GeS, sheet, +0.5% biaxial strain in its plane by PET-OMat-S (machine-learned potential) (remark: without LO-TO splitting) → top zone-centre optical mode 330 cm-1
wurtzite AlSb, -1.5% biaxial strain in the (10-10) plane by PET-MAD-S 1.6+D3(BJ) (machine-learned potential) (remark: without LO-TO splitting) → top zone-centre optical mode 338 cm-1 [lab value: unstrained AlSb (F-43m): highest zone-centre phonon 319 cm⁻¹ (infrared reststrahlen reflectivity)]
Li2PdS2 [Immm] by r²SCAN (remark: without LO-TO splitting) → top zone-centre optical mode 466 cm-1
Zn₂SnSiO₆ [R3, no. 146] by rigid-ion Morse (force field) (remark: without LO-TO splitting) → top zone-centre optical mode 835 cm-1
TiMoN2 [P4/mmm] by PBEsol (remark: without LO-TO splitting) → top zone-centre optical mode 524 cm-1
InGaAlSb₃ [P3m1, no. 156], +2.4% uniaxial strain along [11-20] by MACE-MPA-0 (machine-learned potential) (remark: without LO-TO splitting) → top zone-centre optical mode 284 cm-1
In₃GaSe₂S₂ [P3m1, no. 156], -1% biaxial strain in the (0001) plane by r²SCAN+rVV10 (remark: without LO-TO splitting) → top zone-centre optical mode 299 cm-1
Ga₂TeSe, two-dimensional structure by SevenNet-l3i5+D3(BJ) (machine-learned potential) (remark: without LO-TO splitting) → top zone-centre optical mode 261 cm-1
Ba₂FeNbO₆ [P4/mmm, no. 123] by PBEsol (remark: not the ground state; without LO-TO splitting) → top zone-centre optical mode 601 cm-1
hcp Cu by PBEsol (remark: without LO-TO splitting) → top zone-centre optical mode 259 cm-1
Sr2TiNbO6 [Fm-3m] by MACE-MPA-0 (machine-learned potential) (remark: without LO-TO splitting) → top zone-centre optical mode 729 cm-1
Pb₂SSe [R3̄m, no. 166], +0.5% biaxial strain in the (0001) plane by PBE (remark: without LO-TO splitting) → top zone-centre optical mode 183 cm-1
hcp Au by PBE+D4 (remark: without LO-TO splitting) → top zone-centre optical mode 151 cm-1
HfTiC₂ [P4/mmm, no. 123] by PBE (remark: without LO-TO splitting) → top zone-centre optical mode 644 cm-1
RhCo [Pm3̄m, no. 221] by PET-OMat-S (machine-learned potential) (remark: without LO-TO splitting) → top zone-centre optical mode 185 cm-1
LiAlH4 [P-43m], +0.75% biaxial strain in the (110) plane by PBEsol (remark: without LO-TO splitting) → top zone-centre optical mode 1884 cm-1 [lab value: unstrained LiAlH4 (alpha, monoclinic, P21/c): highest zone-centre phonon 1829 cm⁻¹ (powder, 300 K, Raman spectroscopy)]
NbW [Cmme, no. 67] by PBEsol (remark: without LO-TO splitting) → top zone-centre optical mode 230 cm-1
Y₂MoN₂O₂ [P6̄m2, no. 187] by MACE-MPA-0 (machine-learned potential) (remark: without LO-TO splitting) → top zone-centre optical mode 463 cm-1
InGa₂AlSb₄ [Pmm2, no. 25] by SevenNet-0 (machine-learned potential) (remark: without LO-TO splitting) → top zone-centre optical mode 294 cm-1
marcasite-type RuAs₂, -0.75% uniaxial strain along [010] by PBE (remark: without LO-TO splitting) → top zone-centre optical mode 296 cm-1
CoCl₂, two-dimensional structure, +1.5% uniaxial strain along a shortest lattice vector by PW91 (remark: without LO-TO splitting) → top zone-centre optical mode 252 cm-1
Pb5C3Ge2 [R3m] by PET-OMAD-S (machine-learned potential) (remark: without LO-TO splitting) → top zone-centre optical mode 526 cm-1
ReNi₄ [I4/m, no. 87] by PBEsol (remark: without LO-TO splitting) → top zone-centre optical mode 285 cm-1
WMo [Cmmm, no. 65], +2.4% biaxial strain in the (100) plane, other dimensions held by r²SCAN (remark: without LO-TO splitting) → top zone-centre optical mode 217 cm-1
R8 Si, +1% biaxial strain in the (0001) plane by PBE (remark: without LO-TO splitting) → top zone-centre optical mode 457 cm-1 [lab value: unstrained Si (Fd-3m): highest zone-centre phonon 520 cm⁻¹ (Raman scattering)]
LaOF [R3̄m, no. 166], on the lattice of YOF by PBEsol (remark: without LO-TO splitting) → top zone-centre optical mode 541 cm-1
InOBr [Pmmn, no. 59], +4.5% uniaxial strain along [010] by PET-OMat-S+D3(BJ) (machine-learned potential) (remark: without LO-TO splitting) → top zone-centre optical mode 533 cm-1
ScIn₃B₃ [R3m, no. 160] by PET-OMat-S (machine-learned potential) (remark: without LO-TO splitting) → top zone-centre optical mode 996 cm-1
Zr2Ni [I4/mcm] by PBEsol (remark: without LO-TO splitting) → top zone-centre optical mode 225 cm-1
SiO2 [I4/mcm] by PET-MAD-S 1.6+D3(BJ) (machine-learned potential) (remark: without LO-TO splitting) → top zone-centre optical mode 1043 cm-1 [lab value: SiO2 (P42/mnm): highest zone-centre phonon 966.2 cm⁻¹ (Raman)]
Ag₂AlBC₂ [P6̄m2, no. 187] by MACE-MPA-0 (machine-learned potential) (remark: doubtful: it relaxed to a cell whose proportions differ from the given one's by over 8%; without LO-TO splitting) → top zone-centre optical mode 936 cm-1
GeSiO₄ [C2, no. 5] by PBEsol (remark: without LO-TO splitting) → top zone-centre optical mode 1127 cm-1